DFT results

Compound	Space group	System	lab value	Functional	Remark	Result
Al<sub>2</sub>LaBO<sub>6</sub>	R32, No. 155	-	-	MACE-MPA-0 (machine-learned potential)	without LO-TO splitting	highest-frequency Γ mode without LO–TO splitting 890 cm^-1
lanthanum orthotantalate	Cmmm, No. 65	-	LaTaO4 (P21/c): highest zone-centre phonon = 832 cm⁻¹ (polycrystal, 97.5% dense, infrared reflectivity fit)	DFT (PBEsol)	without LO-TO splitting	highest-frequency Γ mode without LO–TO splitting 786 cm^-1
magnesium aluminium oxide	R3m, No. 160	-	-	LAK	-	hole effective mass (harmonic mean over directions) 2.079 m0
antimony(III,V) oxide	Fm-3m, No. 225	-	Sb2O4 (cervantite, Pna21): formation enthalpy = -907.5 kJ/mol (298.15 K)	LAK	-	formation energy -1.1 eV atom⁻¹
FeCoNi	I4mm	-	-	SevenNet-l3i5 (machine-learned potential)	-	average volume per atom 11 Å3/atom
defect chalcopyrite CdGa2Se4	I-4	-	-	AM05	-	formation energy -0.6 eV atom⁻¹
NbZrHf<sub>2</sub>O<sub>8</sub>	Pmm2, No. 25	+0.8% biaxial strain in the (001) plane	-	DFT (PBE)	doubtful	D(E) averaged from about 0.4 eV below to about 0.4 eV above E<sub>F</sub> 0.304 states/eV per atom
ZrSi2GeO8	P-1	at 12 GPa	-	rigid-ion Morse (force field)	-	average volume per atom 9 Å3/atom
perovskite calcium ruthenium trioxide	-	+0.8% uniaxial strain along [100]	unstrained CaRuO3 (Pnma): volume = 11.29 Å³/atom (diffraction)	CHGNet 0.3.0 (machine-learned potential)	-	average volume per atom 12 Å3/atom
ordered Si<sub>0.5</sub>Sn<sub>0.5</sub>	F-43m, No. 216	+1% uniaxial strain along [111]	-	GFN1-xTB (tight binding)	without LO-TO splitting	highest-frequency Γ mode without LO–TO splitting 359 cm^-1
VHfSi<sub>2</sub>	Pmmm, No. 47	-	-	DFT (PBE)	-	average volume per atom 15 Å3/atom
chalcopyrite ZnGeP2	I-42d	-	volume = 20.05 Å³/atom (diffraction)	DFT (PBE)	-	average volume per atom 21 Å3/atom
Fe<sub>4</sub>Ir<sub>4</sub>La<sub>3</sub>B<sub>6</sub>	Fmm2, No. 42	-	-	DFT (PBEsol)	-	formation energy -0.5 eV atom⁻¹
SnSi4Ge5	Cm	+1.5% uniaxial strain along [010]	-	PBE0@PBE	-	calculated E<sub>g</sub> 1.4 eV
rutile tin(IV) oxide	-	-	volume = 11.91 Å³/atom (diffraction)	revPBE	-	average volume per atom 13 Å3/atom
TaHfSSe<sub>3</sub>	P3m1, No. 156	on the lattice of HfVSSe3	-	PBE+D3(BJ)	-	D(E) averaged from about 0.4 eV below to about 0.4 eV above E<sub>F</sub> 0.338 states/eV per atom